| Crystal | Space group | Case | Functional | Remark | Result | expt. |
|---|---|---|---|---|---|---|
| SnFe2PbO6 | P4/mmm | - | LDA | doubtful: it includes the strain energy of another functional's geometry | enthalpy of formation -1.35 eV per atom | - |
| half-Heusler BiCoZr | - | - | PBEsol | - | low-frequency dielectric constant 29.2 | - |
| AlScLa2O6 | P4/mmm | at 1.5 GPa | PBEsol | - | lattice parameter a 3.918 Å; lattice parameter c 7.705 Å; density 6.258 g/cm^3; ⟨dNN⟩ 2.063 Å; d_min(Al–first shell) 1.809 Å; longest Al bond length in the first coordination shell 1.959 Å | - |
| Ge2ZrHfO6 | Pmm2 | - | mBJ | - | me* 0.52 m0 | - |
| GeSiO4 | P2 | -1% uniaxial strain along [001] | PBEsol | - | strain energy per atom 0.209 meV/atom; uniaxial tensile stress (negative in compression) -0.560 GPa | - |
| HfTiO4 | I-4m2 | +2.4% biaxial strain in the (001) plane, other dimensions held | r2SCAN | - | me* 0.89 m0 | - |
| delta-titanium nitride | - | - | SevenNet-0 (machine-learned potential) | - | volume per atom 9.6 Å³/atom | volume 9.51 Å³/atom (diffraction) |
| hexagonal WO3 | P6/mmm | - | revPBE | - | theoretical min. direct gap 1.363 eV | WO3 (P21/c): smallest direct gap 3.5 eV (direct optical gap, photoelectrochemical) |
| WMoO6 | P4mm | - | PBE | - | theoretical min. direct gap 0.186 eV | - |
| ordered Ge0.25Si0.75O2 | Cmmm | +1.6% biaxial strain in the (001) plane | PBEsol | - | me* 0.41 m0 | - |
| ferroelectric lithium niobate | R3c | +1.5% biaxial strain in the (0001) plane | LDA | without LO-TO splitting | ω_max(Γ) 885 cm-1 | unstrained LiNbO3 (R-3): highest zone-centre phonon 738 cm⁻¹ (powder, Raman scattering) |
| ordered Ga0.5Al0.5P | P3m1 | - | PBEsol | - | enthalpy of formation -0.48 eV per atom | - |
| β-stannous fluoride | P2_12_12_1 | -2% uniaxial strain along [100] | HSE06@PBE | - | theoretical band-gap energy 4.25 eV | - |
| ordered MnS0.5Se0.5 | C2/m | - | PBEsol | - | net magnetic moment μ 0.00 Bohr magnetons per atom | - |
| Na2H2PCl | Pm | - | PBE+D3(BJ) | - | theoretical band-gap energy 0.00 eV | - |
| HfPtS2Te2 | Pm | -1% biaxial strain in the (001) plane | PBE | - | average DOS within approximately ±0.2 eV of the Fermi level 0.185 states/eV per atom | - |
| PdNi3GeSi3 | Pm | - | LDA | doubtful: the k-mesh, or the interpolation on it, may be too coarse | average DOS within approximately ±0.2 eV of the Fermi level 0.259 states/eV per atom | - |
| ZnNa2S2 | P2_1/c | - | MS2 | - | theoretical band-gap energy 2.71 eV | - |
| ordered Sr0.5Ca0.5F2 | P4/nmm | - | PBEsol | - | softest optical mode frequency at q = 0 (negative if unstable) 81.52 cm-1; average high-frequency dielectric constant 2.302; orientationally averaged refractive index in the long-wavelength limit 1.517; birefringence (ne − no) 0.002 | - |
| PZT 50/50 | P4/mmm | on the lattice of Ba2ZrTiO6 | AM05 | - | theoretical min. direct gap 1.693 eV | - |
| ScCo4Si | P-6m2 | +2.4% biaxial strain in the (0001) plane | r2SCAN | - | theoretical band-gap energy 0.00 eV | - |
| boron nitride | Fmm2 | - | LDA | - | hole effective mass (harmonic mean over directions) 0.894 m0 | - |
| ZrMoSi | P-62m | at 3 GPa | PET-OMat-S (machine-learned potential) | - | volume per atom 16.6 Å³/atom | - |
| HfTaN2 | P4/mmm | - | PBE | - | density 14.36 g/cm^3; ⟨dNN⟩ 2.237 Å; lattice parameter a 3.164 Å; lattice parameter c 4.475 Å; mean distance between the tantalum site and the 6 closest atoms 2.237 Å | - |
| MoP | P-6m2 | -0.5% biaxial strain in the (0001) plane | PBEsol | - | volume per atom 14.0 Å³/atom | unstrained MoP (P-6m2): volume 14.35 Å³/atom (diffraction) |
| tetragonal cesium perrhenate | I4_1/amd | - | MACE-MPA-0+D3(BJ) (machine-learned potential) | - | volume per atom 22.5 Å³/atom | - |
| PbAl2SrO6 | R32 | - | PBEsol | - | volume per atom 10.7 Å³/atom | - |
| NbTiCSi | R3m | at 10 GPa | PBE | - | volume per atom 13.0 Å³/atom | - |
| ordered Mg0.5Zn0.5Se | P4/mmm | - | PBEsol | doubtful | average DOS within approximately ±0.2 eV of the Fermi level 0.107 states/eV per atom | - |
| ordered Ge0.875Si0.125 | P3m1 | +1% biaxial strain in the (0001) plane, other dimensions held | PBE | - | ⟨dNN⟩ 2.480 Å; d_min(Ge–first shell) 2.431 Å; longest Ge bond length in the first coordination shell 2.523 Å | - |
| VTiZr2C4 | Pmmm | +1% uniaxial strain along [100] | PBE | - | average DOS within approximately ±0.2 eV of the Fermi level 0.321 states/eV per atom; strain energy per atom 1.409 meV/atom; uniaxial tensile stress (negative in compression) 3.948 GPa | - |
| ordered ScGa0.5Al0.5 | Cmmm | - | PBE | - | longest Ga bond length in the first coordination shell 3.145 Å | - |